First-principles data

HSEsol predicts that a nanosheet of rhombohedral InSbSeTe$_2$ (space group R$\bar{3}$m) (1 layer) (remark: doubtful) has an IP of 5.74 eV.
WC predicts that the (010) surface of Cs2Al2P2S (space group C2/m) (4.0 Å film) has an IP of 3.37 eV.
PBEsol predicts that a (100)-oriented monoclinic Sr$_2$CaZn$_9$ surface (space group C2/m) (4.5 Å film) has an electron work function of 3.05 eV.
HSE06 gives a (110)-oriented tetragonal ScHfCoZn surface (space group P4mm) (6.7 Å film) an electron work function of 3.90 eV.
r2SCAN+D3(BJ) gives Cu8Li3Zn3 (space group C2/m) a DOS within ~0.4 eV of E$_F$ of 0.270 states/eV per atom.
HISS predicts that a (001)-oriented CaCO$_3$-IIIb surface (space group P$\bar{1}$) (12.4 Å film) has an electron affinity χ of 0.83 eV.
r2SCAN+SOC predicts that a (001)-oriented orthorhombic SrMg$_2$Rh surface (space group Cmcm) (12.0 Å film) has a surface energy σ of 0.76 J m⁻².
r2SCAN+SOC gives Bi substituting for Sn in cubic Zr$_6$AuSn (space group Pm$\bar{3}$) (1 in 4) a DOS within ~0.4 eV of E$_F$ of 0.789 states/eV per atom.
HSE06 gives the (10-10) surface of YAgSe2 (space group P-3m1) (13.9 Å film) an average nearest-neighbor distance of 2.814 Å, a slab thickness between the outermost nuclei of 12.72 Å and a minimum distance between any two atoms of 2.767 Å.
r2SCAN+D3(BJ)+SOC predicts that a neutral vacant vanadium site (8-fold site) in orthorhombic V$_6$Mo$_5$Ir (space group Immm) (24-atom cell, from the pure elements) (remark: doubtful: it includes the strain energy of another functional's geometry) has a ΔE$_f$ of 4.13 eV.
r2SCAN+rVV10 gives a neutral Pt-on-Ni antisite (site 1 of 3) in rhombohedral PtNi$_3$O$_6$ (space group R3) (40-atom cell, from the pure elements) (remark: doubtful: it includes the strain energy of another functional's geometry) a ΔE$_f$ of 1.47 eV.
MACE-MPA-0 (machine-learned potential) gives a neutral interstitial nitrogen atom in Fe2Si2Tb (space group I4/mmm) (25-atom supercell, referenced to the pure elements) (remark: not the ground state) a ΔE$_f$ of 0.11 eV.
HISS gives Zr substituting for Fe in L12 Ni$_3$Fe (1 in 8) a DOS within ~0.4 eV of E$_F$ of 0.150 states/eV per atom, a spin polarisation near the Fermi level of 12.97 %, a cell spin magnetic moment of 36.84 μB and a maximum spin magnetic moment on a single atom of 3.672 μB.
r2SCAN predicts that a neutral Ge-on-Fe antisite (next to 1 Co, 9 Fe and 4 Ge) in Fe4CoGe2 (space group R-3m) (28-atom cell) has an average outward breathing displacement of the defect's nearest neighbours of 0.025 Å and a maximum atomic displacement in the host lattice of 0.283 Å.
r2SCAN gives tetragonal Fe$_7$Co (space group I4/mmm) a lattice parameter a of 4.029 Å, a lattice constant c of 11.42 Å, a volumetric mass density of 8.060 g/cm3, an average nearest-neighbor distance of 2.459 Å and a minimum distance between any two atoms of 2.456 Å.
r2SCAN gives monoclinic K$_2$FeNiCl$_6$ (space group C2) a maximum spin magnetic moment on a single atom of 3.576 μB.
HSE06 gives Zn substituting for Ag in BaCaAg2As2 (space group P-3m1) (1 in 8) a theoretical maximum gap around the Fermi energy of 0.272 eV and a theoretical energy gap between occupied and unoccupied states of 0.000 eV.
optB88-vdW predicts that a (100) slab of HfPt$_2$Cu (about 8 Å thick ({110} on the underlying tetragonal axes), with Li for the outermost Cu) has an electron work function of 4.45 eV.
r2SCAN+SOC predicts that Si substituting for Ga (7-fold site) in Ba4Ga2O (space group P21/m) (1 in 8) (remark: doubtful: it includes the strain energy of another functional's geometry) has an energy of substitution of -0.01 eV.
HSE12 gives a neutral vacant S site in a sheet of Hf$_3$S$_2$SeTe$_3$ (36-atom cell) (remark: doubtful: the k-mesh, or the interpolation on it, may be too coarse) a theoretical maximum gap around the Fermi energy of 0.741 eV, a cell spin magnetic moment of 0.000 μB and a maximum spin magnetic moment on a single atom of 0.000 μB.
r2SCAN+rVV10 predicts that a nanosheet of monoclinic HfTe$_5$ (space group Cm) (3 layers) has a theoretical minimum direct energy gap of 0.568 eV. In the lab, bulk HfTe5 (Cmcm) shows a band gap of 0.01 eV (single crystal, 4.2 K, magneto-infrared Landau level spectroscopy).
SG4 predicts that Nb substituting for Ti (site 2 of 2) in hexagonal Ti$_4$GaC$_2$As (space group P$\bar{6}$m2) (1 in 16) has an energy of substitution of 0.21 eV.
r2SCAN predicts that a (110)-oriented tetragonal Cd$_2$SeTe surface (space group I$\bar{4}$2d) (8.9 Å film) has a surface energy σ of 0.30 J m⁻².
HSE06 predicts that Gd substituting for Th in monoclinic Rb$_2$CaThSe$_4$ (space group P2/m) (1 in 4) has a theoretical maximum gap around the Fermi energy of 2.664 eV, a theoretical energy gap between occupied and unoccupied states of 0.000 eV, a cell spin magnetic moment of 6 μB and a maximum spin magnetic moment on a single atom of 6.877 μB.